## CdClI (space group P21/m), 2D sheet, 1L
HSE06+D3 results
calculated E_g (direct): 3.961 eV

## ST12 Ge
r²SCAN results
calculated E_g (direct): 0.714 eV

## Pb5S3Te2 (space group R-3m)
HSE06 results
calculated E_g (direct): 0.849 eV
orientationally averaged effective hole mass (harmonic average): 0.173 m0

## BeHgZnTe3 (space group Imm2)
TPSS results
calculated E_g (direct): 0.975 eV

## BaAsF (001) (space group Cmcm), 6.5 Å thick layer
HSE06 results
calculated E_g (direct): 0.627 eV

## orthorhombic BaSiO3 (001), 12.4 Å thick layer
r²SCAN results
calculated E_g (direct): 4.734 eV

## LaTaO4 (space group Cmc21)
N12-SX results
calculated E_g (direct): 5.371 eV

## Bi3InSb2Te9 (space group Cm), sheet, 2 layers
HSE06+D3(BJ) results
calculated E_g (direct): 0.897 eV
orientationally averaged effective hole mass (harmonic average): 1.067 m0

## Cd2ZnTe3 (010) (space group Cc), 20.2 Å thick layer
HSE06 results
calculated E_g (direct): 1.966 eV

## Pb3TeO4I2 (010) (space group Amm2), 11.4 Å thick layer
r²SCAN results
calculated E_g (direct): 2.390 eV

## In2Al3P3Sb2 (space group R3m), (11-20) surface, 8.3 Å film
HSE06 results
calculated E_g (direct): 1.840 eV

## RbCuO2 (space group Cmcm), (100) surface, 4.9 Å film
vdW-DF3-opt2 results
calculated E_g (direct): 1.461 eV

## K2HgCl4 (010) (space group C2/m), 10.4 Å thick layer
HSE06 results
calculated E_g (direct): 4.189 eV

## RbGeF2Cl (space group P21/m)
HISS results
calculated E_g (direct): 5.243 eV

## MoTe2 (space group P-6m2), 2D sheet, 2-layer
OFR2 results
calculated E_g (direct): 1.064 eV
measured: MoTe2 (P63/mmc): smallest direct gap 1.06 eV (roughly, as the A exciton's energy, at an unstated temperature, by spectroscopic ellipsometry, on exfoliated multilayer flakes)

## BaZnO2 (010) (space group Pna21), 3.7 Å thick layer
HSE12 results
calculated E_g (direct): 3.773 eV

## MgZn3O4 (space group Cmcm)
LDA results
calculated E_g (direct): 1.308 eV
measured: MgZn3O4 (alloy, P63mc): band gap 3.83 eV (film, optical absorption)

## SrPO3F (001) (space group P21/c), 6.9 Å thick layer
HSEsol results
calculated E_g (direct): 6.640 eV

## Bi2Te2Se (space group P21/m), (010) surface, 6.5 Å film
HSE06 results
remark: doubtful: the cell's symmetry or starting geometry may have kept it from a lower structure
calculated E_g (direct): 1.022 eV
measured: Bi2Te2Se (R-3m): band gap 0.3 eV (n-type)

## K2HgGeSe4 (100) (space group I-42m), 4.0 Å thick layer
HISS results
calculated E_g (direct): 3.362 eV

## HgSbAs (space group P3m1), (11-20) surface, 9.9 Å film
r²SCAN+SOC results
calculated E_g (direct): 0.568 eV

## NH4At (space group P-43m), (110) surface, 15.4 Å film
HSE06 results
calculated E_g (direct): 3.168 eV

## AgTl3Te2 (space group P21/c)
TM results
calculated E_g (direct): 0.747 eV

## K2TeBr4I2 (space group C2/m)
HSE06 results
calculated E_g (direct): 2.778 eV

## Sc4C2SSe (11-20) (space group P-6m2), 3.4 Å thick layer
HISS+SOC results
calculated E_g (direct): 2.510 eV

## Sr2ZnO3 (space group C2/c), (001) surface, 17.7 Å film
r²SCAN+D3(BJ)-ATM results
calculated E_g (direct): 2.753 eV

## GaGe2Sb (110) (space group I-42d), 4.2 Å thick layer
HSE06 results
calculated E_g (direct): 0.336 eV

## Ga2SSeTe (space group Cm)
HISS results
calculated E_g (direct): 1.982 eV

## Ga3AlPAs3 (space group P3m1)
HSE06 results
calculated E_g (direct): 1.630 eV

## Cs3Bi2Cl9 (space group P321), (0001) surface, 9.4 Å film
PBEsol+D3 results
calculated E_g (direct): 3.190 eV
measured: bulk Cs3Bi2Cl9 (Pnma): smallest direct gap 4.42 eV (295 K, continuum onset)

## BaSr5O6 (space group C2/m)
HSE06 results
calculated E_g (direct): 4.448 eV

## SrCa3Ge2 (space group Pmc21)
HSE06 results
calculated E_g (direct): 0.815 eV